Computed values

According to r2SCAN meta-GGA, NpSe (Pm-3m) has a cell volume per atom of 23.3 Å^3/atom. According to DFT (PBEsol), orthorhombic Al3As2B4N5 (Imm2) has a cell volume per atom of 9.8 Å^3/atom. At the DFT-LDA level, tetragonal Mg2S4Sn (I-42m) (biaxial ε∥ = +3.6%, (100) plane) shows a cell volume per atom of 24.3 Å^3/atom. According to PET-OMat-S (machine-learned potential), orthorhombic Co2Fe5Ni (Cmm2) (uniaxial strain ∥ [100]: -2%) has a cell volume per atom of 11.4 Å^3/atom. At the DFT (PBEsol) level, trigonal ClEu2H3 (P-3m1) shows a cell volume per atom of 14.7 Å^3/atom. According to DFT-LDA, trigonal CFeGaV (P-3m1) has a cell volume per atom of 10.7 Å^3/atom. According to rigid-ion Morse (force field), tetragonal O3SnSr (uniaxial strain ∥ [110]: -2.4%) has a cell volume per atom of 13.2 Å^3/atom. Measurements on unstrained O3SnSr (Pnma) find a volume of 13.07 Å³/atom (diffraction). At the r2SCAN meta-GGA level, Ti5Zr (Amm2) shows a cell volume per atom of 18.4 Å^3/atom. According to rev-vdW-DF2, orthorhombic ClLaSe (Pmmn) has a cell volume per atom of 29.2 Å^3/atom. According to r2SCAN meta-GGA, orthorhombic Al3Ge2Mn3Si (Amm2) has a cell volume per atom of 12.5 Å^3/atom. According to BEEF-vdW, orthorhombic Pd3Te2 (Cmcm) has a cell volume per atom of 20.7 Å^3/atom. According to r²SCAN+D3(BJ), monoclinic MoSe4Te4W3 (Cm) (uniaxial strain ∥ [100]: -1%) has a cell volume per atom of 23.1 Å^3/atom. According to MACE-MPA-0 (machine-learned potential), monoclinic Al6CoNi2Rh3 (Pm) has a cell volume per atom of 12.8 Å^3/atom. At the DFT (PBEsol) level, trigonal BaBi2O6 (P-31m) (under 7.5 GPa pressure) shows a cell volume per atom of 15.8 Å^3/atom. According to r2SCAN meta-GGA, tetragonal IrTi8 (I4/mmm) has a cell volume per atom of 16.5 Å^3/atom. According to rev-vdW-DF2, trigonal Mo2SSe7W2 (P3m1) has a cell volume per atom of 20.2 Å^3/atom. According to r2SCAN meta-GGA, orthorhombic Sc4Se3Sn (Cmmm) (biaxial ε∥ = -0.75%, (010) plane) has a cell volume per atom of 21.4 Å^3/atom. According to vdW-DF3-opt2, triclinic C8H5ClN4 (P-1) (under 4.5 GPa pressure) (remark: doubtful: the cell isn't fully relaxed) has a cell volume per atom of 8.8 Å^3/atom. Experiment gives C8H5ClN4 (P-1) at ambient pressure a volume of 11.48 Å³/atom (187 K, diffraction). At the r2SCAN meta-GGA level, CuCdGe2As4 (I-4) shows a cell volume per atom of 23.2 Å^3/atom. According to DFT (PBEsol), rhombohedral Ga2N3Ti5 (R-3m) has a cell volume per atom of 12.0 Å^3/atom. According to DFT (PBEsol), rhombohedral IrNi3Si5Ti3 (R3m) (biaxial ε∥ = +2%, (0001) plane) has a cell volume per atom of 14.9 Å^3/atom. According to optB88-vdW, CS2 (P42/mnm) has a cell volume per atom of 26.2 Å^3/atom. According to SevenNet-0 (machine-learned potential), Fe2P-type Pd2Si (uniaxial strain ∥ [11-20]: +1.5%) (remark: doubtful: it relaxed to a cell whose proportions differ from the given one's by over 8%) has a cell volume per atom of 14.6 Å^3/atom. In the lab, unstrained Pd2Si (P-62m) shows a volume of 13.94 Å³/atom (diffraction). At the DFT (PBEsol) level, Sc3Ir2Ag3 (P-62m) shows a cell volume per atom of 17.8 Å^3/atom. According to SevenNet-0 (machine-learned potential), MgSc2SiN4 (I-42m) has a cell volume per atom of 12.9 Å^3/atom. At the r2SCAN meta-GGA level, K2PbCl4 (C2/m) shows a cell volume per atom of 31.3 Å^3/atom. According to HSE06 hybrid DFT, anticotunnite Li2O has a cell volume per atom of 7.5 Å^3/atom. As measured, Li2O (Fm-3m) has a volume of 8.18 Å³/atom (diffraction). At the MS2 level, monoclinic GeSi5 (P2/c) (biaxial ε∥ = +2%, (001) plane) shows a cell volume per atom of 20.9 Å^3/atom. According to r²SCAN+D3(BJ), orthorhombic La2O5Se (Aem2) has a cell volume per atom of 16.5 Å^3/atom. According to DFT (PBEsol), HfNb2WC3 (R3m) (at 6 GPa) has a cell volume per atom of 12.0 Å^3/atom. At the HSE06 hybrid DFT level, tetragonal F2Fe (I4/mmm) shows a cell volume per atom of 10.9 Å^3/atom. Experimentally, F2Fe (P42/mnm) has a volume of 12.16 Å³/atom (diffraction). According to r²SCAN+D3(BJ), Ga2TeSe (P3m1) has a cell volume per atom of 27.3 Å^3/atom.